DFT results

AuPdTi (I4mm) by SOGGA (remark: without LO-TO splitting) -> highest zone-center phonon frequency 224 cm⁻¹
NiCoFe₂ (P6̄m2) by PBEsol -> net magnetic moment 1.69 μB per atom
AgH₄C₂N₃S₂ (P2₁/c) by r2SCAN+D3(BJ) -> volume 12.6 Å³ per atom [observed: volume 14.31 Å³/atom (diffraction)]
LaCoGe (P4/nmm), spins alternating (100) planes by PBEsol (remark: doubtful) -> net magnetic moment 0.12 μB per atom